DFT results

Mg3Cd5Sb8 (P1)
functional: r2SCAN+rVV10
V/N: 29 Å^3/atom

TiV3B4 (Pmm2)
functional: PBEsol
V/N: 9 Å^3/atom

LaAu2Si2 (I4/mmm)
functional: r2SCAN
V/N: 20 Å^3/atom
lab value: volume = 19.15 Å³/atom (diffraction)

niobium tetrafluoride (I4/mmm)
functional: optB86b-vdW
V/N: 14 Å^3/atom

LaGdCuTiO6 (P21)
functional: HSE06
V/N: 12 Å^3/atom

HfSeS2 (P21/m)
functional: r2SCAN+rVV10
V/N: 21 Å^3/atom

YBiTeO6 (P212121)
functional: r2SCAN
V/N: 14 Å^3/atom

MgAlAsSe (R3m)
functional: r2SCAN+rVV10
V/N: 24 Å^3/atom